First-principles data

When ordered W0.75Mo0.25S2 (P-6m2) is calculated with r²SCAN+rVV10, the atomic volume is 18.1 Å3/atom. We ran r²SCAN+U on IrVO5 (Pnma) and found that its atomic volume is 13.4 Å3/atom. We ran r²SCAN on Ti2HfN (C2/m) and found that its atomic volume is 14.8 Å3/atom. When GaCo4Fe7 (P-1) is calculated with r²SCAN, the atomic volume is 11.7 Å3/atom. We ran HSE06 on melilite-type ZnCa2Ge2O7 and found that its atomic volume is 13.8 Å3/atom. Measurements on it find a volume of 13.66 Å³/atom (diffraction). When zinc hydrazinecarboxylate (Pc) is calculated with r²SCAN+rVV10, the atomic volume is 8.2 Å3/atom. When it is measured, the volume is 8.71 Å³/atom (diffraction). We ran r²SCAN on Ca4Sb2Te (I-42d) and found that its atomic volume is 30.4 Å3/atom. When Mg5CaSb4 (P-3m1) is calculated with r²SCAN+rVV10, the atomic volume is 27.0 Å3/atom. We ran r²SCAN+rVV10 on ordered Hg0.75Cd0.25Se (Pmn2_1) and found that its atomic volume is 28.9 Å3/atom. When YMnB (P4/nmm) is calculated with r²SCAN, the atomic volume is 16.8 Å3/atom. When ThNbSi3 (P63/mmc) is calculated with r²SCAN, the atomic volume is 18.9 Å3/atom. We ran HSE06 on Pr3O4Br (Cmcm) and found that its atomic volume is 20.2 Å3/atom. When ZnGdRbO3 (Cmcm) is calculated with r²SCAN, the atomic volume is 17.5 Å3/atom. When Al2Mg3Se6 (R-3m) is calculated with r²SCAN+rVV10, the atomic volume is 22.6 Å3/atom. When Zn2Mg3Ba (P6/mmm) is calculated with r²SCAN, the atomic volume is 25.2 Å3/atom. When Ga2BiS4 (P4/nnc) is calculated with r²SCAN+rVV10, the atomic volume is 24.0 Å3/atom. When CoNb4Ge (P4/mcc) is calculated with PBEsol, the atomic volume is 16.0 Å3/atom. We ran r²SCAN+U on olivine-type lithium cobalt arsenate and found that its atomic volume is 10.9 Å3/atom. When FeTmH4 (Cmcm) is calculated with r²SCAN, the atomic volume is 7.8 Å3/atom. When GaKTe (Imma) is calculated with r²SCAN, the atomic volume is 32.8 Å3/atom. We ran HSE06 on Ga2Si2O7 (C2/m) and found that its atomic volume is 10.4 Å3/atom. When AlAg8 (I4/mmm) is calculated with r²SCAN, the atomic volume is 17.0 Å3/atom. When SnAg4Se4 (Cmcm) is calculated with r²SCAN+rVV10, the atomic volume is 25.1 Å3/atom. We ran r²SCAN on Lu3Sb2Se (P-3m1) and found that its atomic volume is 26.0 Å3/atom. We ran r²SCAN on V2Al4O9 (P-3c1) and found that its atomic volume is 9.1 Å3/atom. When langasite-type calcium gallogermanate is calculated with r²SCAN, the atomic volume is 12.1 Å3/atom. When rhombohedral barium titanate is calculated with r²SCAN, the atomic volume is 13.0 Å3/atom. In the lab, it shows a volume of 12.83 Å³/atom (diffraction). We ran rev-vdW-DF2 on GeAsSe (C2/m) and found that its atomic volume is 25.0 Å3/atom. Experimentally, GeAsSe (Pnna) has a volume of 24.94 Å³/atom (diffraction). We ran r²SCAN on Sr3Pd2As3 (Cmcm) and found that its atomic volume is 24.7 Å3/atom. We ran r²SCAN+rVV10 on Al2Ag2SeS3 (C2) and found that its atomic volume is 21.7 Å3/atom. We ran r²SCAN+rVV10 on FeMgGe (P4/nmm) and found that its atomic volume is 15.8 Å3/atom. When Be2PtRu (Fm-3m) is calculated with r²SCAN+rVV10, the atomic volume is 10.8 Å3/atom.